DFT results

Calculations on orthorhombic tetraindium tritelluride (In4Te3) (space group Pnnm) (r2SCAN+rVV10 optimized structure) with HISS yield a calculated bandgap of 0.61 eV. Experiment gives it a band gap of 0.46 eV.

Calculations on orthorhombic cesium tetrachloromercurate (Cs2HgCl4) (space group Pnma) with LAK yield a formation energy of -1.70 eV per atom.

With LDA, we obtain for β-sodium ferrite (remark: in its own antiferromagnetic order) a magnetic moment per atom of 0.00 μB/atom. In the lab, NaFeO2 (R-3m) shows a saturation moment per atom of 1.25 μB (in a saturating field, pulsed-field magnetization to 25 T).

Calculations on Nb (space group Im-3m) with PBE0 yield a volume of 18.0 Å3/atom. When it is measured, the volume is 18.56 Å³/atom (diffraction).

With PBE+D3, we obtain for chalcocyanite (copper sulfate) (remark: in its own antiferromagnetic order) a magnetic moment per atom of 0.00 μB/atom.

With AM05, we obtain for tetragonal ADA (ammonium dihydrogen arsenate) a volume of 9.9 Å3/atom. When it is measured, the volume is 9.53 Å³/atom (diffraction).

With QSGW, we obtain for beta-NaFeO2-type lithium thiogallate (at the r2SCAN geometry) a calculated direct gap Eg^dir of 5.51 eV. Experimentally, it has a band gap of 4.15 eV (orthorhombic Pna21, single crystal, optical absorption).

With BLYP, we obtain for MgZn2-type ScOs2 a formation energy of -0.50 eV per atom.

Calculations on Yb2CdS4 (space group Fd-3m) with OFR2 (remark: in its own antiferromagnetic order) yield a magnetic moment per atom of 0.00 μB/atom.

With vdW-DF3-opt2, we obtain for TaMn2 Laves phase a formation energy of -0.27 eV per atom. When it is measured, the formation enthalpy is -43.51 kJ/mol (C14 Laves, MgZn2-type, high-temperature direct synthesis calorimetry).

With HSEsol, we obtain for hexagonal CeCo3B2 (space group P6/mmm) a cell parameter a of 5.140 angstrom and a unit cell dimension c of 2.870 angstrom. Measurements on it find a = 5.057 Å (298 K).

Calculations on ZrSnS3 (space group Pnma) with PBE0 yield a volume of 25.3 Å3/atom. In experiments on it, the volume is 23.63 Å³/atom (295 K, diffraction).